DFT results

According to vdW-DF-cx, monoclinic NaSbS2 [C2/c] has a calculated band gap of 0.63 eV. In experiments on it, the band gap is 1.73 eV (monoclinic, powder, 300 K, UV-Vis diffuse reflectance).
At the DFT (LDA) level, cubic Mo [Im-3m, no. 229] shows a volume of 15.1 Å³/atom. Measurements on Mo (Im-3m) find a volume of 15.57 Å³/atom (diffraction).
At the DFT (LDA) level, CsBi4Te6 [C2/m] shows a lattice constant a of 51.033 Å, a lattice constant b of 4.344 Å, a lattice constant c of 14.157 Å and a cell angle β of 101.56 degrees. When it is measured, a = 51.92, b = 4.402, c = 14.512 Å (single crystal, 293 K, single-crystal X-ray diffraction, on the paper's own axes).
At the HSE06, corrected for spin-orbit coupling level, InSb2S4Cl [C2/m] shows a calculated band gap of 2.25 eV. As measured, it has a band gap of 1.8 eV (UV-vis diffuse reflectance).
At the DFT-PBEsol level, A15 AuNb3 shows a formation energy of -0.13 eV/atom.
At the r2SCAN+D3, Reuss's bound, as under hydrostatic pressure level, siderite (FeCO3) (remark: D3 may have made this false) shows a bulk modulus of 124 GPa. In the lab, it shows a bulk modulus of 123.7 GPa (siderite).
At the CAM-B3LYP level, triclinic AgPdI3O9 [P-1, no. 2] (on the r2SCAN structure) shows a calculated band gap of 6.56 eV.
At the optB88-vdW level, triclinic Fe2B2O5 [P-1, no. 2] shows a volume of 9.7 Å³/atom.
At the LAK level, tetragonal TiBaO3 [P4mm, no. 99] shows a lattice constant a of 3.996 Å and a lattice constant c of 4.210 Å. In experiments on it, a = 3.995, c = 4.034 Å (tetragonal, phase stable 278-393 K).
According to DFT-r2SCAN, CuF [F-43m] has a magnetic moment of 0.03 μB/atom.
At the QSGW level, monoclinic Zn2P2S6 [C2/m, no. 12] (on the r2SCAN+rVV10 structure) shows a calculated least direct gap of 4.41 eV.
According to DFT-HSE06, AlTi2C MAX phase has a formation energy of -0.82 eV/atom.
At the DFT-HSE06 level, orthorhombic MoBr3 [Pmmn, no. 59] shows a calculated band gap of 2.97 eV.
At the optB88-vdW level, Yb2Ti2O7 [Fd-3m] shows a spin moment of Yb of 0.77 μB. Measurements on it find an ordered moment of 0.87 μB (for Yb, neutron powder diffraction).
According to r2SCAN+rVV10, CsCl-type AlRh has a lattice constant a of 2.971 Å. Measurements on it find a = 2.98 Å (CsCl type).
According to PBE+D3, C14 Mn2Hf has a formation energy of -0.30 eV/atom. In the lab, it shows a formation enthalpy of -61 kJ/mol, or -0.21 eV per atom (give or take 0.021, by direct synthesis calorimetry).
At the HSE06+D3 level, tetragonal Ni2YB2C [I4/mmm, no. 139] shows a magnetic moment of 0.00 μB/atom.
At the DFT-HSE06 level, cubic RbBH4 [F-43m, no. 216] shows a calculated least direct gap of 7.47 eV.
According to B3LYP, monoclinic Nb3Se5Cl7 [P21/m, no. 11] (on the r2SCAN+rVV10 structure) (remark: it relaxed far from the starting structure) has a calculated band gap of 2.40 eV. Experiment gives Nb3Se5Cl7 (P21/m) a band gap of 1.49 eV (monoclinic, 300 K).
According to DFT-r2SCAN, orthorhombic HgCs2Se2 [Pbam, no. 55] has a volume of 41.8 Å³/atom. In the lab, it shows a volume of 39.83 Å³/atom (100 K, diffraction).
According to r2SCAN0, cubic CeB6 [Pm-3m, no. 221] has a lattice constant a of 4.125 Å. In experiments on it, a = 4.14 Å (CaB6 type (D21)).
According to revTPSS, Ti3SiC2 [P63/mmc] has a longitudinal speed of sound of 9.31 km/s, a transverse speed of sound of 5.75 km/s and a Debye temperature of 826 K. Measurements on it find a longitudinal speed of sound of 9.14 km/s (polycrystal), a transverse speed of sound of 5.67 km/s (polycrystal, resonant ultrasound spectroscopy) and a Debye temperature of 784 K (312 MAX phase, from elastic constants).
At the optB86b-vdW level, orthorhombic PbCsBr3 (remark: it relaxed far from the starting structure) shows a bulk modulus of 18 GPa. When PbCsBr3 (Pnma) is measured, the bulk modulus is 17.5 GPa (orthorhombic perovskite, 300 K, high-pressure synchrotron powder XRD).
According to RPBE, L21 InMnNi2 has a volume of 14.4 Å³/atom. Experiment gives it a volume of 13.96 Å³/atom (diffraction).
According to DFT-HSE06, hexagonal Fe2BP3O12 [P63/m, no. 176] has a spin moment of Fe of 4.05 μB.
According to DFT-HSE06, orthorhombic KYTe2O6 [Pnma, no. 62] (on the r2SCAN structure) has a calculated band gap of 4.23 eV.
According to HSE06+D3, hydroxyl topaz (Al2SiO6H2) [Pnma, no. 62] has a calculated band gap of 7.68 eV.
According to optB88-vdW, skutterudite RhAs3 has a calculated band gap of 0.00 eV.
According to MS2, Th3P4-type La3Se4 has a lattice constant a of 9.023 Å. When it is measured, a = 9.06 Å (diffraction).
According to r2SCAN0, omega-WB2 has an elastic constant C33 of 839 GPa, an elastic constant C44 of 268 GPa and an elastic constant C66 of 269 GPa.
According to HSEsol, monoclinic V2Ba2Te2O11 [P21/m, no. 11] has a lattice constant a of 7.448 Å, a lattice constant b of 7.606 Å, a lattice constant c of 9.509 Å and a cell angle β of 93.83 degrees.
At the DFT-PBEsol level, cubic Laves phase Al2Gd shows a lattice constant a of 7.831 Å. Experiment gives it a = 7.9 Å (Cu2Mg type).